First-principles data

Formula & Space group & System & measured & Method & Result \\
\hline
Cs2Sb2SSe3 & P1 & - & - & HSE06 & mass density 3.928 g/cm3; mean nearest-neighbour distance 2.792 Å; lattice parameter a 7.152 Å; unit-cell edge length b 7.230 Å; c lattice constant 7.356 Å; average bond length from Cs to its 6 closest atoms 3.696 Å \\
AuCu$_2$Na$_3$C$_6$ & No. 12 & - & - & HSE06 & mass density 3.571 g/cm3; mean nearest-neighbour distance 1.777 Å; lattice parameter a 11.43 Å; unit-cell edge length b 5.347 Å; c lattice constant 7.341 Å; angle β between the conventional lattice vectors a and c 105.3 deg \\
NbTiSi$_2$ & No. 71 & - & - & PBEsol & mass density 5.503 g/cm3; mean nearest-neighbour distance 2.567 Å; lattice parameter a 3.537 Å; unit-cell edge length b 4.477 Å; c lattice constant 7.507 Å; mean bond length between the Nb site and its 12 nearest neighbours 2.785 Å \\
AlPdZrMg & No. 216 & - & - & r2SCAN & mass density 5.779 g/cm3; mean nearest-neighbour distance 2.853 Å; lattice parameter a 6.589 Å; mean bond length between the Al site and its 8 nearest neighbours 2.853 Å \\
Mo$_2$C & No. 162 & - & Mo2C (cph (L'_3), P63/mmc): density = 9.18 g/cm³ (293 K) & r2SCAN & mass density 9.072 g/cm3; mean nearest-neighbour distance 2.103 Å; lattice parameter a 5.217 Å; c lattice constant 4.750 Å; mean bond length between the Mo site and its 3 nearest neighbours 2.107 Å \\
Hf$_2$Ga$_2$O$_7$ & No. 12 & - & - & HSE06 & mass density 7.340 g/cm3; mean nearest-neighbour distance 1.866 Å; lattice parameter a 7.530 Å; unit-cell edge length b 7.208 Å; c lattice constant 5.249 Å; angle β between the conventional lattice vectors a and c 104.9 deg \\
ZnSrO$_2$ & No. 166 & - & - & r2SCAN & mass density 5.907 g/cm3; mean nearest-neighbour distance 2.301 Å; lattice parameter a 3.357 Å; c lattice constant 15.99 Å; mean bond length between the Zn site and its 6 nearest neighbours 2.244 Å \\
CoSiO3 & Pmma & - & CoSiO3 (orthopyroxene, Pbca): density = 4.222 g/cm³ & r²SCAN+rVV10 & mass density 4.090 g/cm3; mean nearest-neighbour distance 1.693 Å; lattice parameter a 8.827 Å; unit-cell edge length b 2.855 Å; c lattice constant 4.351 Å; mean bond length between the Co site and its 4 nearest neighbours 1.967 Å \\
Co$_3$Ni & No. 221 & - & - & r2SCAN & mass density 9.142 g/cm3; mean nearest-neighbour distance 2.473 Å; lattice parameter a 3.497 Å; mean bond length between the Ni site and its 12 nearest neighbours 2.473 Å \\
CrAgSe4 & P2/m & - & - & r2SCAN & mass density 5.838 g/cm3; mean nearest-neighbour distance 2.481 Å; lattice parameter a 5.066 Å; unit-cell edge length b 3.742 Å; c lattice constant 7.148 Å; angle β between the conventional lattice vectors a and c 93.04 deg \\
HgPdF$_6$ & No. 148 & - & a = 5, c = 14.2 Å (powder) & r2SCAN & mass density 6.303 g/cm3; mean nearest-neighbour distance 1.966 Å; lattice parameter a 5.115 Å; c lattice constant 14.69 Å; mean bond length between the Pd site and its 6 nearest neighbours 1.918 Å \\
Rh4As4Te3S & Cm & - & - & r2SCAN & mass density 7.908 g/cm3; mean nearest-neighbour distance 2.491 Å; lattice parameter a 10.03 Å; unit-cell edge length b 7.693 Å; c lattice constant 7.860 Å; angle β between the conventional lattice vectors a and c 128.8 deg \\
Li$_3$N & No. 221 & uniaxially strained by +1.5% along [001] & unstrained Li3N (hexagonal, P6/mmm): density = 1.27 g/cm³ (298 K) & PBEsol & mass density 0.995 g/cm3; mean nearest-neighbour distance 1.934 Å; distance from lithium to the closest atom in its first coordination shell 1.927 Å; longest Li–X distance (X = first-shell neighbor) 1.957 Å; average strain perpendicular to the loading direction -0.073 % \\
Zn$_2$CaP$_2$ & No. 164 & - & a = 4.038, c = 6.836 Å (CaAl2Si2 type, X-ray diffraction) & r2SCAN & mass density 4.061 g/cm3; mean nearest-neighbour distance 2.525 Å; lattice parameter a 4.014 Å; c lattice constant 6.822 Å; mean bond length between the P site and its 7 nearest neighbours 2.655 Å \\
YCsS$_2$ & No. 194 & - & - & r2SCAN & mass density 4.078 g/cm3; mean nearest-neighbour distance 2.953 Å; lattice parameter a 4.087 Å; c lattice constant 16.10 Å; mean bond length between the Cs site and its 6 nearest neighbours 3.482 Å \\
Na$_3$ClBr$_2$ & No. 164 & - & - & HSE06 & mass density 2.877 g/cm3; mean nearest-neighbour distance 2.925 Å; lattice parameter a 4.157 Å; c lattice constant 10.19 Å; mean bond length between the Na site and its 6 nearest neighbours 2.941 Å \\
NbCo5 & Cmmm & - & - & r2SCAN & mass density 9.169 g/cm3; mean nearest-neighbour distance 2.458 Å; lattice parameter a 3.561 Å; unit-cell edge length b 11.02 Å; c lattice constant 3.577 Å; mean bond length between the Co site and its 12 nearest neighbours 2.541 Å \\
Cs$_4$SSe & No. 166 & - & - & PBEsol & mass density 3.958 g/cm3; mean nearest-neighbour distance 3.487 Å; lattice parameter a 5.754 Å; c lattice constant 28.21 Å; mean first-shell distance at the Cs site 3.742 Å \\
Al$_3$Rh$_2$W & No. 123 & - & - & r2SCAN & mass density 9.399 g/cm3; mean nearest-neighbour distance 2.590 Å; lattice parameter a 2.932 Å; c lattice constant 9.673 Å; mean bond length between the W site and its 12 nearest neighbours 2.821 Å \\
HfNbN2 & Pmmn & - & - & r2SCAN & mass density 11.05 g/cm3; mean nearest-neighbour distance 2.192 Å; lattice parameter a 3.158 Å; unit-cell edge length b 4.472 Å; c lattice constant 6.369 Å; mean bond length between the Nb site and its 6 nearest neighbours 2.267 Å \\
SnTi$_4$CdC$_2$ & No. 187 & - & - & r2SCAN & mass density 6.220 g/cm3; mean nearest-neighbour distance 2.342 Å; lattice parameter a 3.129 Å; c lattice constant 14.07 Å; mean bond length between the Cd site and its 12 nearest neighbours 3.090 Å \\
NiHf$_6$Sb$_2$ & No. 189 & - & a = 7.64, c = 3.641 Å (polycrystal, powder XRD) & r2SCAN & mass density 12.36 g/cm3; mean nearest-neighbour distance 2.792 Å; lattice parameter a 7.668 Å; c lattice constant 3.621 Å; mean bond length between the Sb site and its 9 nearest neighbours 2.969 Å \\
Gd$_2$AsN & No. 123 & - & - & PBEsol & mass density 8.375 g/cm3; mean nearest-neighbour distance 2.707 Å; lattice parameter a 3.829 Å; c lattice constant 5.456 Å; mean bond length between the Gd site and its 6 nearest neighbours 2.714 Å \\
NaLiSO$_4$ & No. 82 & - & NaLiSO4 (hexagonal, P31c): density = 2.54 g/cm³ & r2SCAN & mass density 2.222 g/cm3; mean nearest-neighbour distance 1.669 Å; lattice parameter a 5.073 Å; c lattice constant 7.317 Å; mean bond length between the Na site and its 4 nearest neighbours 2.322 Å \\